Calculations on Cu at the In position (CuIn) in c-indium oxide (In site in a shell of 6 O, mean radius 2.19 Å, charge states 0 and -1 with net moments of 2 μB and 1 μB respectively, the 0 state being metastable) with HSE06 (remark: from an extrapolated curve; such barriers missed their lab check, and real ones can be far lower) yield a classical capture barrier from the configuration-coordinate curves (electron capture at charge 0) of 0.01 eV.
Calculations on SiCl2/IrSi(011), Si-terminated, axes b < a < c with detailed balance with unit sticking on optB88-vdW//rev-vdW-DF2 (remark: the same calculation in rev-vdW-DF2 missed its lab check on binding energies; some starts fell apart, so it may be short-lived) yield a log10 of the desorption rate constant in s⁻¹ (200 °C) of -13.4, a log10 of the desorption rate constant in s⁻¹ (300 °C) of -8.2 and a log10 of the desorption rate constant in s⁻¹ (400 °C) of -4.5.
Calculations on Ni3C (R-3c) with RPBE//rev-vdW-DF2 (remark: not checked against measurements) yield a harmonic enthalpy of formation at 298 K of 0.052 eV/atom.
With scalar-relativistic CCSD(T), we obtain for a neutral Cl atom interacting with a neutral Ni atom in vacuum (lowest-energy state found, with respect to the isolated atoms) (remark: not checked against measurements) an interaction energy (0.5 Å apart) of 910.9 eV, an interaction energy (0.6 Å apart) of 510.9 eV, an interaction energy (0.7 Å apart) of 277.5 eV, an interaction energy (0.8 Å apart) of 156.1 eV, an interaction energy (0.9 Å apart) of 92.17 eV and an interaction energy (1 Å apart) of 56.69 eV.
Calculations on the reaction N-H* + Zr(NMe2)4 → N-Zr(NMe2)3* + HNMe2 (first ligand exchange) on NH2/H-terminated Si(100)-(2×1) (one of each per dimer, all NH2 on the same side of the dimer row) (A_cell = 1.18 nm²) with HSE06-D3(BJ)//r²SCAN+rVV10 (remark: r2SCAN+rVV10 missed its lab check on barriers) yield an activation barrier (from the adsorbed state) of 0.45 eV, a transition-state energy (relative to the separated reactants) of -0.59 eV, a reverse barrier (from the adsorbed products) of 0.70 eV and an overall barrier (largest rise from any state to a later one, desorption included) of 0.57 eV.
With DD-PBE0 on r²SCAN+rVV10 geometries, we obtain for strontium germanate (SrGeO3) (Pm-3m) (remark: its symmetry isn't settled) a theoretical band gap of 2.38 eV. Experimentally, it has a band gap of 2.8 eV (cubic perovskite).
With PBE0-D3(BJ)//ωB97X-D3(BJ), we obtain for the gas-phase dissociation TeH(OSiMe3) → TeH + OSiMe3 (remark: not checked against measurements) a bond dissociation energy at 0 K of 2.53 eV.
With r²SCAN+rVV10, we obtain for Pca21-phase Hf0.5Zr0.5O2 with yttrium on 6.25% of its cation sites, 1.56% of its O sites vacant to compensate and a further 3.12% vacant without compensation (zero stress, single Hf15Zr15Y2O61 SQS, homogeneous polarization switching via the tetragonal phase) (remark: not checked against measurements) a switching barrier of 43.0 meV per formula unit, an energy of the reversed state relative to the start, with the dopants left in place of 20.6 meV per formula unit and a spontaneous polarization (half the charge switched along c) of 47.9 μC/cm².